Calculated properties

HSE06 hybrid DFT predicts that MgV2P2O10 (space group C2/m, monoclinic) (+1% strain applied along the [010] axis) has a lattice constant a of 8.818 Å, a lattice constant b of 6.426 Å, a lattice constant c of 6.338 Å, a density of 3.282 g/cm³, a mean distance to the nearest neighbour of 1.580 Å and a shortest distance from V to its first shell of neighbours of 1.595 Å.
DFT (PBEsol) gives wurtzite AlAs (space group P63mc) (-1% uniaxial strain along [0001]) a lattice constant a of 4.016 Å, a lattice constant c of 6.522 Å, a density of 3.714 g/cm³, a mean distance to the nearest neighbour of 2.455 Å, a shortest distance from Al to its first shell of neighbours of 2.455 Å and a longest distance from Al to its first shell of neighbours of 2.455 Å. In the lab, unstrained AlAs (cubic, F-43m) shows a density of 3.76 g/cm³ (300 K).
HSE06 hybrid DFT gives NaSr2Pb2B3N6 (space group Fmmm, orthorhombic) a lattice constant a of 7.558 Å, a lattice constant b of 10.63 Å, a lattice constant c of 10.73 Å, a density of 5.613 g/cm³ and a mean distance to the nearest neighbour of 1.810 Å.
HSE06+D3 gives C16H2Br2F10N4 (space group P-1, triclinic) a lattice constant a of 4.980 Å, a lattice constant b of 8.713 Å, a lattice constant c of 10.22 Å, a density of 2.300 g/cm³, a mean distance to the nearest neighbour of 1.342 Å and a shortest distance from C to its first shell of neighbours of 1.081 Å. When it is measured, a = 4.959, b = 8.559, c = 10.259 Å (single crystal, 100 K, single-crystal X-ray diffraction, on the paper's own axes).
r2SCAN meta-GGA predicts that Sn2Ge2SeTe3 (space group Cmmm, orthorhombic) has a lattice constant a of 8.586 Å, a lattice constant b of 12.26 Å, a lattice constant c of 4.295 Å, a density of 6.201 g/cm³ and a mean distance to the nearest neighbour of 3.006 Å.
r2SCAN+D3(BJ) gives TaW3Se8 (space group Imm2, orthorhombic) (+1.5% strain applied along the [100] axis) a lattice constant a of 3.391 Å, a lattice constant b of 25.86 Å, a lattice constant c of 5.764 Å, a density of 8.965 g/cm³, a mean distance to the nearest neighbour of 2.537 Å and a shortest distance from W to its first shell of neighbours of 2.524 Å.
DFT (PBEsol) predicts that Y3Co3Sn (space group Cmcm) has a lattice constant a of 4.179 Å, a lattice constant b of 9.941 Å, a lattice constant c of 12.91 Å, a density of 6.960 g/cm³ and a mean distance to the nearest neighbour of 2.562 Å.
r2SCAN meta-GGA predicts that MgIrZn2O6 (space group R3) has a lattice constant a of 5.168 Å, a lattice constant c of 13.59 Å and a density of 7.025 g/cm³.
DFT (PBEsol) predicts that CdHgV2O6 (space group P1, triclinic) (ordered, space group P1, 100% unlike pairs) has a lattice constant a of 3.559 Å, a lattice constant b of 5.480 Å, a lattice constant c of 8.252 Å, a density of 5.611 g/cm³ and a mean distance to the nearest neighbour of 1.832 Å.
DFT (PBEsol) predicts that CoPd3 (space group R-3m, rhombohedral) has a lattice constant a of 2.698 Å, a lattice constant c of 26.05 Å, a density of 11.47 g/cm³, a mean distance to the nearest neighbour of 2.600 Å, a shortest distance from Co to its first shell of neighbours of 2.567 Å and a longest distance from Co to its first shell of neighbours of 2.698 Å.
r2SCAN meta-GGA predicts that Cr3FeAl4 (space group P4/mmm, tetragonal) (remark: not the ground state) has a lattice constant a of 3.037 Å, a lattice constant c of 11.74 Å, a density of 4.903 g/cm³ and a mean distance to the nearest neighbour of 2.591 Å.
DFT (PBEsol) gives Co7Ni2Cu (space group P3m1, trigonal) (pressure: 8 GPa) a lattice constant a of 2.429 Å, a lattice constant c of 19.78 Å, a density of 9.748 g/cm³, a mean distance to the nearest neighbour of 2.397 Å, a shortest distance from Cu to its first shell of neighbours of 2.429 Å and a longest distance from Cu to its first shell of neighbours of 2.496 Å.
DFT (PBEsol) predicts that Mg3Zn3S4Se2 (space group P3m1, trigonal) has a lattice constant a of 3.952 Å, a lattice constant c of 19.47 Å, a density of 3.500 g/cm³ and a mean distance to the nearest neighbour of 2.385 Å.
r2SCAN meta-GGA gives Hf2Ti3N5 (space group I4/mmm, tetragonal) a lattice constant a of 3.093 Å, a lattice constant c of 21.83 Å, a density of 9.075 g/cm³ and a mean distance to the nearest neighbour of 2.115 Å.
HSE06 hybrid DFT gives La7YO12 (space group Pm, monoclinic) (-1.6% biaxial strain parallel to (001)) a lattice constant a of 6.148 Å, a lattice constant b of 3.498 Å, a lattice constant c of 14.07 Å, a density of 6.878 g/cm³, a mean distance to the nearest neighbour of 2.364 Å and a shortest distance from La to its first shell of neighbours of 2.298 Å.
r2SCAN+rVV10 predicts that β-lead(II) oxide (space group Pbcm, orthorhombic) (+2% strain applied along the [010] axis) has a lattice constant a of 5.911 Å, a lattice constant b of 5.612 Å, a lattice constant c of 4.696 Å, a density of 9.517 g/cm³, a mean distance to the nearest neighbour of 2.234 Å and a shortest distance from O to its first shell of neighbours of 2.234 Å. Experiment gives PbO (Pbcm) a = 5.891, b = 5.489, c = 4.775 Å (diffraction, on the paper's own axes). Experiment gives unstrained PbO (β, orthorhombic (massicot), Pbcm) a density of 9.6 g/cm³.
r2SCAN meta-GGA gives Ga5PAs3Sb (space group Imm2, orthorhombic) a lattice constant a of 4.043 Å, a lattice constant b of 4.044 Å, a lattice constant c of 28.58 Å, a density of 5.161 g/cm³ and a mean distance to the nearest neighbour of 2.459 Å.
HSE06 hybrid DFT predicts that Rb2CaMgSb2 (space group P-4m2, tetragonal) (-0.5% strain applied along the [001] axis) has a lattice constant a of 5.125 Å, a lattice constant c of 8.554 Å, a density of 3.539 g/cm³, a mean distance to the nearest neighbour of 3.316 Å, a shortest distance from Mg to its first shell of neighbours of 3.063 Å and a longest distance from Mg to its first shell of neighbours of 3.063 Å.
r2SCAN meta-GGA gives cubic CaVO3 (space group Pm-3m) a lattice constant a of 3.780 Å, a density of 4.274 g/cm³ and a mean distance to the nearest neighbour of 2.047 Å. When it is measured, a = 3.76 Å (cubic perovskite). When CaVO3 (perovskite type, Pnma) is measured, the density is 4.291 g/cm³ (X-ray cell volume).
r2SCAN meta-GGA gives tetragonal CsAuBr3 perovskite (-0.8% biaxial strain parallel to (001)) a lattice constant a of 7.733 Å, a lattice constant c of 11.51 Å, a density of 5.499 g/cm³, a mean distance to the nearest neighbour of 2.758 Å, a shortest distance from Au to its first shell of neighbours of 2.449 Å and a longest distance from Au to its first shell of neighbours of 2.490 Å. In experiments on unstrained CsAuBr3 (tetragonal distorted perovskite, I4/mmm), a = 7.787 Å (single crystal, 298 K, single-crystal X-ray diffraction).
DFT (PBEsol) gives Mg2CuAs2O8 (space group P-1, triclinic) a lattice constant a of 5.084 Å, a lattice constant b of 5.342 Å, a lattice constant c of 6.656 Å, a density of 4.135 g/cm³ and a mean distance to the nearest neighbour of 1.766 Å.
r2SCAN meta-GGA gives Ga4Al3P6As (space group R3m, rhombohedral) a lattice constant a of 3.881 Å, a lattice constant c of 66.55 Å, a density of 3.561 g/cm³, a mean distance to the nearest neighbour of 2.368 Å, a shortest distance from As to its first shell of neighbours of 2.406 Å and a longest distance from As to its first shell of neighbours of 2.449 Å.
r2SCAN meta-GGA predicts that Mg6Ir4ZnCdSi4 (space group Cm) has a lattice constant a of 18.95 Å, a lattice constant b of 4.158 Å, a lattice constant c of 7.193 Å, a density of 7.626 g/cm³, a mean distance to the nearest neighbour of 2.577 Å and a β of the conventional cell of 112.2 °.
r2SCAN meta-GGA predicts that Sc2PSe (space group Pmmn) (-0.75% biaxial strain in the (001) plane) has a lattice constant a of 3.769 Å, a lattice constant b of 5.325 Å, a lattice constant c of 7.740 Å, a density of 4.273 g/cm³, a mean distance to the nearest neighbour of 2.604 Å and a shortest distance from P to its first shell of neighbours of 2.567 Å.